According to GFN1-xTB (tight binding), CoNi3Si8 (Cmmm) (+3% biaxial strain in the (001) plane) has a cell volume per atom of 14.9 Å3/atom.

At the GGA-PBEsol level, orthorhombic Cu2MnSe4Sn (Amm2, no. 38) shows a cell volume per atom of 23.7 Å3/atom.

Experimentally, unstrained AgAl (R-3m) has a volume of 17.18 Å³/atom (diffraction). According to GGA-PBE, monoclinic AgAl (C2/m, no. 12) (biaxial ε∥ = -0.5%, (100) plane) has a cell volume per atom of 16.9 Å3/atom.

In the lab, TiO2 (P42/mnm) shows a volume of 10.39 Å³/atom (300 K, diffraction). According to GGA-PBEsol, TiO2 (Pnma) has a cell volume per atom of 16.6 Å3/atom.